formula, symmetry, case, theory, calculated direct band gap [eV], expt.
MgTe (magnesium telluride), "P42/mnm, tetragonal", P = 1 GPa, GW (G0W0 from r2SCAN), 4.154, MgTe (F-43m) at ambient pressure: band gap = 3.67 eV (2 K)
BaSb2B2O7, "R32, rhombohedral", -, DD-PBE0, 4.875, -
Te2Se, "P63mc, hexagonal", -, HSE06+D3, 0.871, -
SnI3, "C2/m, monoclinic", -, LMBJ, 2.225, -